Simulation summary

At the DFT (PBEsol) level, CuAgZr₄ (C2/m, #12) shows a V/N of 19.7 A^3/atom.
At the PET-OMat-S (machine-learned potential) level, ZrTa6C7 (R-3m) shows a V/N of 11.4 A^3/atom.
According to DFT (PBEsol), Ni₅PtMn₂ (P4/mmm, #123) has a V/N of 11.5 A^3/atom.
According to DFT (PBE), Zr₂LaCsO₆ (Amm2, #38) has a V/N of 15.0 A^3/atom.
At the SevenNet-0 (machine-learned potential) level, SnSSe (R3m, #160) (+0.8% [11̄00] uniaxial strain) shows a V/N of 26.4 A^3/atom.
According to DFT (PBEsol), Ga₃P₂N (Cc, #9) (+2% [100] uniaxial strain) has a V/N of 16.9 A^3/atom.
At the rev-vdW-DF2 level, MgPbO₂ (P4mm, #99) shows a V/N of 17.5 A^3/atom.
According to PET-MAD-S 1.6 (machine-learned potential), CoB (Pnma, #62) (external pressure of 10 GPa) has a V/N of 7.3 A^3/atom. Experimentally, CoB (Pnma) at ambient pressure has a volume of 7.86 Å³/atom (diffraction).
At the PET-OMAD-S (machine-learned potential) level, Co₂VTi (Pmm2, #25) shows a V/N of 12.0 A^3/atom.
According to DFT (LDA), BN (P6₃/mmc, #194) has a V/N of 8.7 A^3/atom. When BN (P63/mmc) is measured, the volume is 9.04 Å³/atom (diffraction).
At the r2SCAN+rVV10 level, HfPdSi (Pnma) (at 15 GPa) shows a V/N of 14.8 A^3/atom. In the lab, HfPdSi (Pnma) at ambient pressure shows a volume of 16.05 Å³/atom (diffraction).
According to DFT (PBEsol), orthorhombic perovskite TiBaO₃ has a V/N of 12.8 A^3/atom. In the lab, it shows a volume of 12.85 Å³/atom (diffraction).
According to SevenNet-0 (machine-learned potential), SnAuTlF₆ (P3m1, #156) has a V/N of 16.5 A^3/atom.
At the DFT (LDA) level, AlB2-type WB₂ (P6/mmm, #191) shows a V/N of 8.5 A^3/atom. In the lab, it shows a volume of 8.03 Å³/atom (diffraction).
According to DFT (r2SCAN), TaZrHfN₃ (P3m1, #156) has a V/N of 11.4 A^3/atom.
According to MACE-MPA-0 (machine-learned potential), H₂TaNbO₆ (R3̄, #148) has a V/N of 9.3 A^3/atom.
According to PBE+SOC, Sn₃Si (P4̄m2, #115) has a V/N of 32.5 A^3/atom.
At the MACE-MPA-0 (machine-learned potential) level, Zn₄CuMgO₆ (P3m1, #156) shows a V/N of 12.3 A^3/atom.
According to WC, SbGa₄As₅ (I4̄, #82) has a V/N of 25.0 A^3/atom.
At the Stillinger-Weber (force field) level, ZnHgTe₂ (P4̄m2, #115) (-0.75% [110] uniaxial strain) shows a V/N of 30.9 A^3/atom.
According to DFT (PBEsol), beta1-ZnNi has a V/N of 11.3 A^3/atom. Measurements on it find a volume of 12.19 Å³/atom (diffraction).
At the PET-OMat-S (machine-learned potential) level, InGa2As3 (Imm2) (at 1 GPa) shows a V/N of 25.2 A^3/atom.
According to DFT (PBE), Cd₂Ca (I4/mmm, #139) has a V/N of 26.2 A^3/atom.
According to PBE+D3, BiLiO₃ (R3̄c, #167) has a V/N of 12.6 A^3/atom.
According to DFT (PBEsol), GaInO₃ (R3c, #161) (-1.6% isotropic strain within the (112̄0) plane) has a V/N of 10.9 A^3/atom. In experiments on unstrained GaInO3 (P63/mmc), the volume is 11.42 Å³/atom (diffraction).
At the PET-OMat-S (machine-learned potential) level, MoAl5 (P6322) (+1% uniaxial strain along [0001]) shows a V/N of 15.4 A^3/atom. In the lab, unstrained MoAl5 (P6322) shows a volume of 15.43 Å³/atom (diffraction).
At the DFT (PBE) level, SrCuSb (F-43m) shows a V/N of 26.4 A^3/atom.
At the PET-OMat-S (machine-learned potential) level, CdZnHf4O10 (Amm2) shows a V/N of 14.1 A^3/atom.
According to DFT (PBEsol), ZnMgO₂ (P4/mmm, #123) (-4.5% [100] uniaxial strain) has a V/N of 9.4 A^3/atom.
According to DFT (PBE), Ba2BiTaO6 (P4/mmm) has a V/N of 16.3 A^3/atom.
At the DFT (PBE) level, CuVOTe (P4/nmm) shows a V/N of 16.3 A^3/atom.
At the DFT (PBEsol) level, α-CsCl shows a V/N of 33.5 A^3/atom. In experiments on CsCl (Pm-3m), the volume is 35.04 Å³/atom (diffraction).